First-principles data

cubic nickel disilicide [Fm3̄m] | DFT (LDA) | V/N: 12.7 Å3/atom; vs lab value: volume = 13.17 Å³/atom (diffraction)
orthorhombic HfTi₂VO₈ [Pmmm] | SevenNet-l3i5 (machine-learned potential) | V/N: 11.1 Å3/atom
tetragonal MnFe₂Ni₂ [I4mm] | SevenNet-l3i5 (machine-learned potential) | V/N: 10.7 Å3/atom
hexagonal SiGe [P6₃/mmc] | GFN1-xTB (tight binding) | V/N: 18.6 Å3/atom
tetragonal LaVO₂S [P4/mmm] | DFT-PBEsol | V/N: 14.1 Å3/atom
cubic cesium hexafluoroaluminate [Fm3̄m] | DFT-PBE | V/N: 20.9 Å3/atom; vs lab value: volume = 20.26 Å³/atom (diffraction)
trigonal Sn₂Ge₃Si₃ [P3m1] | GFN1-xTB (tight binding) | V/N: 25.1 Å3/atom
hexagonal Ca₇La [P6̄m2] | SevenNet-0 (machine-learned potential) | V/N: 41.6 Å3/atom
tetragonal K₃NbO₈ [I4̄2m] | SevenNet-0 (machine-learned potential) | V/N: 16.3 Å3/atom
Na2ZnO2 [P21/c] | DFT-PBE | V/N: 13.7 Å3/atom
tetragonal MnFePd₃Ni₃ [P4̄m2] | DFT-PBEsol | V/N: 12.5 Å3/atom
NaCl-type scandium phosphide | DFT-r2SCAN | V/N: 18.8 Å3/atom; vs lab value: volume = 18.74 Å³/atom (diffraction)
δ′-niobium nitride, +3% [0001] uniaxial strain | DFT-PBEsol | V/N: 10.6 Å3/atom; vs lab value: unstrained NbN (P63/mmc): volume = 10.55 Å³/atom (diffraction)
tetragonal CuIn₂Te₄ [I4̄], under biaxial strain of +2% in the (100) plane | DFT-PBEsol | V/N: 31.2 Å3/atom
TiSn3O8 [Immm] | rigid-ion Morse (force field) | V/N: 11.6 Å3/atom
ZrSn3C4 [P-43m] | DFT-PBEsol | V/N: 16.1 Å3/atom